DFT-r2SCAN predicts that Ti3Ag in P4/mmm has a density of states within about 0.2 eV of the Fermi level of 1.003 states/eV per atom and a mean Fermi velocity of 1.988 10⁵ m/s.
PBEsol+DMFT gives RuCuAl2 intermetallic in Fm-3m, No. 225 a largest lasting moment of a d shell in the paramagnet of 0.077 μB, a largest instantaneous moment of a d shell of 1.352 μB and a mass enhancement of the quasiparticles of 1.096.
DFT-HSE06 gives Al2Se2Te in I41md (at 8 GPa) a calculated band gap of 2.71 eV.
vdW-DF3-opt2 predicts that tantalum silicide (TaSi) in P-6m2, No. 187 (lattice fixed to that of TaAs) has a density of states within about 0.2 eV of the Fermi level of 1.129 states/eV per atom and a mean Fermi velocity of 2.841 10⁵ m/s.
DFT-PBEsol gives Y2PdAuAl4 intermetallic in Amm2, No. 38 an energy of formation of -0.78 eV/atom.
DFT-HSE06 gives cadmium tin selenide (Cd5Sn3Se8) in R-3m, No. 166 (ε_biax = +3% in the (0001) plane) a calculated band gap of 0.00 eV.
In the lab, unstrained CaO (Fm-3m) shows a highest zone-centre phonon of 311 cm⁻¹. DFT-r2SCAN predicts that calcium oxide (CaO) (ε_biax = +1.6% in the (111) plane) (remark: without LO-TO splitting) has a top optical phonon of 268 cm-1.
DFT-PBEsol predicts that GaAlN2 in P3m1 has a volume of 10.9 Å³/atom.
DFT-r2SCAN gives CN2OTi4 in P2/m, No. 10 an electron-phonon coupling constant λ of 0.497 and an electrons' mean free path at 300 K of 5.088 nm.
DFT-HSE06 predicts that bismuth aluminum oxide (Bi3AlO) in Pm-3m, No. 221 has a density of states within about 0.2 eV of the Fermi level of 0.571 states/eV per atom.
MACE-MPA-0 (machine-learned potential) gives B2BaO5Sr in P1, No. 1 (remark: without LO-TO splitting) a top optical phonon of 1295 cm-1.
vdW-DF3-opt1 predicts that MoS3SeW in P3m1, No. 156 (pressure: 2 GPa) has a volume of 17.7 Å³/atom.
PET-OMat-S (machine-learned potential) predicts that Ti4CSb2P in P-3m1 has a bulk modulus of 126 GPa.
PET-OMat-S (machine-learned potential) predicts that barium gold phosphide (BaAuP) in I4_1md, No. 109 has an energy of formation of -0.87 eV/atom.
DFT-PBEsol predicts that scheelite-type AsLaO4 (pressure: 1.5 GPa) has a lowest optical phonon at the zone centre (negative if imaginary) of 112.3 cm⁻¹, a mean electronic relative permittivity of 4.101, a long-wavelength refractive index (mean over directions) of 2.025 and a birefringence (extraordinary less ordinary index) of -0.014.
DFT-r2SCAN predicts that silver rhodium sulfide (AgRhS2) in P-3m1, No. 164 has a volume of 17.2 Å³/atom.
DFT-r2SCAN gives Al5As2N2P in R3m, No. 160 (remark: without LO-TO splitting) a top optical phonon of 724 cm-1.
PET-OMAD-S (machine-learned potential) gives Be2Bi3SbSi2 in C2, No. 5 a bulk modulus of 51 GPa.
rVV10 predicts that TaNbIn intermetallic in I4mm, No. 107 has a density of states within about 0.2 eV of the Fermi level of 0.793 states/eV per atom and a mean Fermi velocity of 3.524 10⁵ m/s.
PET-OMat-S (machine-learned potential) predicts that strontium titanium tin oxide (Sr2TiSnO6) in I4/m, No. 87 (remark: without LO-TO splitting) has a top optical phonon of 757 cm-1.
DFT-PBEsol predicts that Ga2Li2SSe3 in C2, No. 5 has a hole mass (harmonic mean over directions) of 0.466 m_e, a shear modulus (Hill average) of 18.20 GPa, a Young's modulus (Hill average) of 47.50 GPa, a Poisson's ratio (Hill average) of 0.304 and a longitudinal speed of sound in a polycrystal of 4.043 km/s.
In experiments on K2PdBr4 (P4/mmm), the volume is 33.79 Å³/atom (diffraction). DFT-PBEsol predicts that potassium palladium bromide (K2PdBr4) in I4/mmm, No. 139 has a volume of 33.2 Å³/atom.
DFT-HSE06 predicts that KZnHgAlS4 in C2 (remark: doubtful: it includes the strain energy of another functional's geometry) has an energy of mixing from KHg2AlS4 and KZn2AlS4 in the I222 structure of 10.32 meV/atom.
optPBE-vdW gives calcium palladium silicide (Ca2Pd3Si) in R-3m, No. 166 (ε_biax = +1% in the (11-20) plane) a volume of 19.0 Å³/atom.
DFT-HSE06 predicts that Y3Sc2InN6 in C2/m (+2.4% uniaxial strain along [010]) has a calculated band gap of 1.65 eV.
DFT-PBEsol gives sodium indium gallium fluoride (NaIn2GaF6) in Fm-3m, No. 225 a volume of 14.8 Å³/atom.
Experiment gives GeS3Sn (P21/c) a band gap of 2.23 eV. rVV10 gives GeS3Sn in R-3, No. 148 a calculated smallest direct gap of 0.423 eV.
PET-OMAD-S (machine-learned potential) gives M'-LuO4Ta (remark: doubtful: this method may have relaxed the cell to another structure than the given one) a bulk modulus of 123 GPa.
MACE-MPA-0 (machine-learned potential) predicts that iron thallium germanide (Fe6TlGe) in P4/mmm, No. 123 has a bulk modulus of 146 GPa.
DFT-r2SCAN predicts that strontium oxide (SrO3) in Aea2, No. 41 has a hole mass (harmonic mean over directions) of 2.106 m_e.
DFT-PBEsol predicts that radium beryllium arsenide (RaBe2As2) in I4/mmm, No. 139 has a volume of 19.9 Å³/atom.
HISS+SOC gives LaPtNiSn intermetallic in R3m, No. 160 a volume of 21.3 Å³/atom.